Zn2SnGeO6 (space group R3) / DFT (PBEsol) / V/N 10 Å^3/atom
aluminum hafnium vanadium oxide (AlHf2VO8) (space group I-4) / DFT (PBE) / V/N 10 Å^3/atom
cubic CsPbF3, +2% biaxial strain in the (001) plane / WC / V/N 23 Å^3/atom [measured: unstrained CsPbF3 (Pm-3m): volume = 21.77 Å³/atom (diffraction)]
diamond-cubic Ge (space group Fd-3m) / LAK / V/N 24 Å^3/atom [measured: volume = 22.63 Å³/atom (diffraction)]